According to RPBE, orthorhombic YbFeO3 has a calculated band gap of 0.0 eV. In experiments on it, the optical gap is 2.1 eV (orthorhombic).
At the LAK level, Co3Al2Si3O12 garnet shows a spin magnetic moment of Co of 2.67 μ_B.
According to DFT (PBE), Cr5B3 (I4/mcm) has a magnetic moment of 0.0 μB per atom.
At the mTASK level, Ba3Dy2P4S16 (Pbcn, No. 60) (at the r²SCAN equilibrium geometry) (remark: 4f levels left out) shows a calculated band gap of 3.8 eV.
At the optB86b-vdW level, tetragonal CeVO4 (I41/amd, No. 141) shows a spin magnetic moment of Ce of 0.72 μ_B.
At the LAK level, paraelectric CsH2PO4 shows a unit-cell parameter a of 4.945 Å, a b-axis length of 6.239 Å, a cell parameter along the c axis of 7.807 Å and a crystallographic angle β of 108.23 deg. When CsH2PO4 (P21/m) is measured, a = 7.912, b = 6.383, c = 4.882 Å (295 K, on the paper's own axes).
According to r2SCAN+D4, Cs2TeI6 (Fm-3m, No. 225) has a calculated min. direct gap of 1.86 eV.
According to r2SCAN+rVV10, ZnTa2O6 (P42/mnm) has a formation enthalpy of -2.8 eV per atom.
At the r2SCAN meta-GGA level, tetragonal SrMoO4 shows a formation enthalpy of -2.8 eV per atom. Experimentally, SrMoO4 (I41/a) has a formation enthalpy of -370.3 kcal/mol (298 K).
According to rev-vdW-DF2, PbCu2O2 (C2/c) has a formation enthalpy of -0.8 eV per atom.
At the DFT-LDA level, BiO(IO3) (Pca21, No. 29) shows a calculated band gap of 2.2 eV. Experiment gives it an optical gap of 3.2 eV (powder, indirect, hydrothermal 24 h, 30 nm crystallites, diffuse reflectance Tauc plot).
At the rev-vdW-DF2 level, MnSO4 (Cmcm) shows a spin magnetic moment of Mn of 4.11 μ_B. Measurements on MnSO4 (Cmcm) find an ordered moment of 4.8 μB (orthorhombic, for Mn, 4.2 K).
At the LAK level, zinc blende GaAs (F-43m, No. 216) shows a G_iso of 50.5 GPa, an aggregate Young's modulus of 120 GPa, an effective isotropic Poisson ratio of 0.193, an elastic stiffness c11 of 114 GPa, an elastic stiffness c12 of 41.0 GPa and an elastic stiffness c13 of 41.0 GPa. Experiment gives GaAs (F-43m) a shear modulus of 46.6 GPa, a Young's modulus of 123 GPa, a Poisson's ratio of 0.25, a C11 of 118 GPa (zincblende) and a C12 of 53.8 GPa (zinc blende, 300 K).
According to optB88-vdW, CeRu2Si2 (I4/mmm, No. 139) has a G_iso of 73.8 GPa, an aggregate Young's modulus of 189 GPa, an effective isotropic Poisson ratio of 0.281, an elastic stiffness c11 of 243 GPa, an elastic stiffness c12 of 138 GPa and an elastic stiffness c13 of 83.7 GPa. In the lab, it shows a C11 of 214.5 GPa (tetragonal ThCr2Si2-type, 300 K, elastic constants reported in earlier work), a C12 of 67 GPa (tetragonal ThCr2Si2-type, 300 K, elastic constants reported in earlier work) and a C13 of 80.6 GPa (tetragonal ThCr2Si2-type, 300 K, elastic constants reported in earlier work).
According to B3LYP, β1-Ni3Si has a magnetic moment of 0.0 μB per atom.
At the vdW-DF2 level, α-Bi2Mo3O12 (remark: it relaxed far from the starting structure) shows a unit-cell parameter a of 7.695 Å, a b-axis length of 12.201 Å, a cell parameter along the c axis of 12.081 Å and a crystallographic angle β of 108.67 deg.